NaVSi2O6 pyroxene; revPBE+D3; unit cell dimension a 9.684 angstrom; b 8.679 angstrom; lattice constant c 5.270 angstrom; β angle 105.68 degrees [measured: a = 9.634, b = 8.741, c = 5.296 Å (on the paper's own axes)]
GdCd4O(BO3)3 in Cm; DFT (PBE); unit cell dimension a 8.023 angstrom; b 15.921 angstrom; lattice constant c 3.566 angstrom; β angle 100.34 degrees
Fe2P-type Pd2Ge; HSEsol; unit cell dimension a 6.634 angstrom; lattice constant c 3.419 angstrom [measured: a = 6.712, c = 3.408 Å (Fe2P type)]
Hf3Ge2 in P4/mbm; rVV10; unit cell dimension a 7.209 angstrom; lattice constant c 3.707 angstrom [measured: a = 7.06, c = 3.72 Å (U3Si2 type)]